Simulation summary

CaZr2TeO8 (Cmmm), Zr on Te's site by r2SCAN with HSE06 band edges (remark: further charges may be stable) -> FWHM at room temperature of the luminescence from electron capture by a centre of charge -1 0.72 eV
Cs2HgO2 (No. 139), (001) surface plane, top layer Cs, then O, from the bulk band edges by HSE06 -> electron affinity χ 0.08 eV
cubic diamond (carbon), B_C–N_C by HSE06 -> net spin moment at charge 0 0 μ_B, net spin moment at charge -1 1 μ_B
ordered ferroelectric Hf0.5Zr0.5O2, neutral Vac_O center (on the site with bonds of Hf 2.04, Hf 2.14, Zr 2.17 Å), net charge 0 by HSE06 (remark: this method missed its lab check) -> E_f relative to half a free O2 molecule 6.46 eV
NaGdO2 (No. 141), (101) surface plane, top layer Na, then O by r²SCAN -> outward displacement of the outermost Na atoms relative to the slab centre -0.04 angstrom
wurtzite gallium nitride (No. 186), O_N center by r2SCAN with HSE06 band edges (remark: further charges may be stable) -> E(+1/0) - E_VBM 3.17 eV, E_CBM - E(+1/0) 0.03 eV; vs experiment: GaN (P63mc): defect level below the conduction band 32.6 meV (for O, donor, tentative impurity identification, optical measurements), defect level below the conduction band 33.5 meV (single crystal, for O, donor, two-electron PL spectra)
(AgxCu1−x)2CdSiS4 (x = 0.125) (No. 31), configurationally random alloy by HSE06 -> calculated band gap in the presence of spin-orbit coupling 2.28 eV, calculated band gap bowing parameter 0.24 eV
BaTb2S4 (No. 62), (100) surface plane, top layer Ba, then S by r2SCAN+rVV10 (remark: 4f levels left out) -> calculated energy gap at the surface 2.03 eV
A-lanthanum oxide, Ti_La center by HSE06 -> zero-phonon line for hole capture in charge state 0 3.97 eV, relaxation energy for hole capture in charge state 0 1.46 eV, mean phonon energy of the q → q + 1 hole-capture transition with q = 0 67 meV, Huang–Rhys factor S (lower bound, hole capture, q = 0) 21.7, classical activation energy for non-radiative capture of a hole by the defect with charge 0 1.08 eV, luminescence band maximum for radiative capture of a hole by the defect with charge 0 2.51 eV
Mg2ZnTe3 (No. 9), Zn_Mg center, site 4a at 0.0 0.25 0.5, in the growth that favours it most by r2SCAN+rVV10 with HSE06 band edges -> formation energy for EF in the middle of the band gap 0.05 eV
CrCoP (No. 62), (210) surface plane, top layer P, then Cr by r²SCAN -> mean surface excess energy per unit area 1.74 J m⁻², directionally averaged mean tensile surface stress f 1.6 N/m
discandium carbide (No. 164), (0001) surface plane, top layer Sc, then C by r²SCAN -> outward displacement of the outermost Sc atoms relative to the slab centre -0.14 angstrom
BaTi4O9 (Pmmn), Ti vacancy, site 4e at 0.25 0.54 0.69 by HSE06 -> E(+2/+1) - E_VBM 0.27 eV, E_CBM - E(+2/+1) 4.20 eV, E(+1/0) - E_VBM 1.32 eV, E_CBM - E(+1/0) 3.14 eV, E(0/-1) - E_VBM 1.91 eV, E_CBM - E(0/-1) 2.55 eV
CaLu2O4 (No. 62), (001) surface plane, top layer O, then O and Ca by r²SCAN -> calculated energy gap at the surface 3.66 eV
Cd3BeTe4 (P-43m), Te vacancy by HSE06 -> E(+2/0) - E_VBM 0.82 eV, E_CBM - E(+2/0) 1.27 eV, E(0/-2) - E_VBM 1.88 eV, E_CBM - E(0/-2) 0.22 eV
WMoO4 (P-1), (001) surface, ending in O over O and Mo by r²SCAN -> sphere-integrated magnetic moment of the topmost molybdenum atoms 1.13 μ_B
Nb2Pt3 (No. 71) by r²SCAN -> ΔEf -0.72 eV atom⁻¹
rutile TiO2 (P42/mnm), (100) surface, ending in O over Ti, from the bulk band edges by HSE06 -> VBM depth below vacuum 8.54 eV; vs experiment: TiO2 (P42/mnm): ionisation energy 7.36 eV (single crystal, (001) face, photoelectron spectroscopy)
Cs3NpO4(OH)2·3H2O (No. 15), (111) surface plane, top layer H (out of OH), then O (out of OH), H (out of OH), CsH, H, O (out of OH) and OH by r²SCAN -> surface energy γ 0.27 J m⁻²
full-Heusler Ni2MnGe, (110) surface plane, top layer Ni2MnGe, then Ni2MnGe by r²SCAN -> outward displacement of the outermost Ni atoms relative to the slab centre -0.14 angstrom, outward displacement of the outermost Ge atoms relative to the slab centre 0.06 angstrom, outward displacement of the outermost Mn atoms relative to the slab centre 0.16 angstrom
SrB4O7 (Pmn21), neutral Sr vacancy, Sr-rich by r²SCAN -> energy of formation with atoms fixed at their unrelaxed positions 12.00 eV, change in net magnetic moment 2 μ_B
Ti5NiSb3 (No. 193), Rh in dilute solid solution by r²SCAN (remark: it replaces Ni) -> solution enthalpy at the solid solubility limit 0.79 eV, volume change ΔV 4.5 Å³ per solute atom
ordered Cd0.75Zn0.25Te (No. 121), Cd_i center by r2SCAN+rVV10 with HSE06 band edges (remark: further charges may be stable) -> no. of unpaired electrons for defect charge +2 0.00, no. of unpaired electrons for defect charge +1 1, no. of unpaired electrons for defect charge 0 0.00
Sr6SeS5 (No. 12), H_i center, in the growth that favours it most by r2SCAN+rVV10 with HSE06 band edges -> formation energy for EF in the middle of the band gap 1.70 eV
Yb2Pb (No. 194), (10-10) surface plane, top layer YbPb, then 2 Yb by r²SCAN -> WF 3.58 eV
orthorhombic perovskite barium plutonate, (010) surface plane, top layer O, then Pu, from the bulk band edges by HSE06 -> VBM depth below vacuum 4.19 eV
Sc5TiN6 (No. 12), (10-1) surface plane, top layer Sc5TiN6, then Sc5TiN6 by r²SCAN -> WF 2.55 eV
SrSc2F8 (C2/m), Zr on Sc's site by r2SCAN with HSE06 band edges (remark: further charges may be stable) -> E(+1/0) - E_VBM 6.86 eV, E_CBM - E(+1/0) 1.25 eV
TlSbP2S6 (No. 4), Br_S center, site 2a at 0.33 0.42 0.0, in the growth that favours it most by r2SCAN+rVV10 with HSE06 band edges -> formation energy for EF in the middle of the band gap 0.89 eV
cuprite cuprous oxide, migration of the nitrogen interstitial, singly positive, unpaired electrons: 2 by RPA+ on r2SCAN's orbitals (remark: r2SCAN's gap at that k-point is only 0.22 eV in one structure, and the RPA is unsure at small gaps; The program warned of lost_moment; this method missed its lab check) -> three-dimensional diffusion barrier 0.91 eV
YNiSi3 (Cmmm), (131) surface, ending in NiSi3 over 2 Y by r²SCAN -> mean in-plane tensile surface stress -0.4 N/m
AgGaP2Se6 (No. 163), self-localized electron by r2SCAN+rVV10 (remark: no self-trapped carrier was found) -> self-trapping energy EST 0.00 eV